{"compound": "Ba4CuAu2", "space_group": "C2/m", "method": "PBEsol+D3(BJ)", "remark": "doubtful: it includes the strain energy of another functional's geometry", "E_mix (ref. Ba4Au3 and Ba4Cu3, both C2/m) [meV atom⁻¹]": -23.22}
{"compound": "PbCdZn2Se4", "space_group": "I-4", "system": "lithium incorporated on the lead sublattice (Li_Pb), 1 out of 4", "method": "HSE", "remark": "doubtful", "total spin magnetic moment of the cell [μ_B]": 0.000, "largest local magnetic moment (spin contribution) [μ_B]": 0.000}
{"compound": "BaSr2Cu", "space_group": "R-3m", "system": "(11-20) slab, 8.7 Å thick film", "method": "HSE", "density of states N(E) averaged over approximately EF ± 0.2 eV [states/eV per atom]": 1.118}
{"compound": "CrB-type NbB", "space_group": "Cmcm", "system": "Mg substituting for Nb, 1 in 14", "method": "OFR2", "remark": "doubtful: it includes the strain energy of another functional's geometry", "ΔE_sub [eV]": 2.46}
{"compound": "Ca3Ir4Sn4", "space_group": "I-42m", "method": "GGA-PBEsol", "unit-cell parameter a [Å]": 7.975, "unit-cell parameter c [Å]": 7.960}
{"compound": "EuRhAl4Si2", "space_group": "P4/mmm", "system": "palladium incorporated on the rhodium sublattice (Pd_Rh), 1 out of 4", "method": "GGA-PBEsol", "density of states N(E) averaged over approximately EF ± 0.4 eV [states/eV per atom]": 0.519, "electron spin polarization in an energy window around EF [%]": 50.10, "total spin magnetic moment of the cell [μ_B]": 27.44, "largest local magnetic moment (spin contribution) [μ_B]": 6.744}
{"compound": "BaMgF4", "space_group": "Cmcm", "system": "Cu substituting for Mg, 1 in 4", "method": "HSE", "calculated maximum bandgap in the neighbourhood of the Fermi energy [eV]": 5.001, "calculated occupied-unoccupied gap [eV]": 5.001, "total spin magnetic moment of the cell [μ_B]": 1, "largest local magnetic moment (spin contribution) [μ_B]": 0.842, "experiment": "undoped BaMgF4 (Cmc21): optical gap 9.5 eV (absorption onset from transmission and excitation spectra)"}
{"compound": "MgCd2HgTe4", "space_group": "R3m", "method": "HSE", "calculated energy band gap [eV]": 1.08}
{"compound": "LiCNS", "space_group": "Pnma", "system": "(010) slab, 9.1 Å thick film", "method": "GGA-PBEsol", "E_vac − E_VBM [eV]": 6.06}
{"compound": "D019 MoCo3", "space_group": "P63/mmc", "system": "Pb substituting for Co, 1 in 18", "method": "GGA-PBEsol", "density of states N(E) averaged over approximately EF ± 0.4 eV [states/eV per atom]": 1.028, "total spin magnetic moment of the cell [μ_B]": 0.000, "largest local magnetic moment (spin contribution) [μ_B]": 0.000}
{"compound": "Si4C3Sn", "space_group": "R3m", "system": "neutral missing silicon atom (v_Si) (next to 4 C), vs. pure elements, 32 atoms/cell", "method": "PET-MAD-S 1.6 (machine-learned potential)", "formation energy [eV]": 5.86}
{"compound": "Nb2W2Mo3", "space_group": "C2/m", "system": "(100) slab, 5.0 Å thick film", "method": "HSE03+SOC", "work function φ [eV]": 4.03}
{"compound": "2H-BaNiO3", "space_group": "P63/mmc", "method": "DD-r²SCANH", "calculated maximum bandgap in the neighbourhood of the Fermi energy [eV]": 3.586, "calculated occupied-unoccupied gap [eV]": 3.586}
{"compound": "AuCu5", "space_group": "Cmmm", "system": "neutral missing copper atom (v_Cu) (site 1 of 3), Au-rich case, periodic cell with 36 atoms", "method": "HSE", "remark": "doubtful: it includes the strain energy of another functional's geometry", "formation energy [eV]": 0.68}
{"compound": "ordered GaSb0.5P0.5", "space_group": "Pmc21", "method": "GGA-PBEsol", "E_mix (ref. GaP and GaSb, both P63mc) [meV atom⁻¹]": 45.03}
{"compound": "Ta2Au", "space_group": "Fmmm", "system": "zirconium incorporated on the tantalum sublattice (Zr_Ta), with 8.33% zirconium", "method": "HSE", "density of states N(E) averaged over approximately EF ± 0.4 eV [states/eV per atom]": 0.564}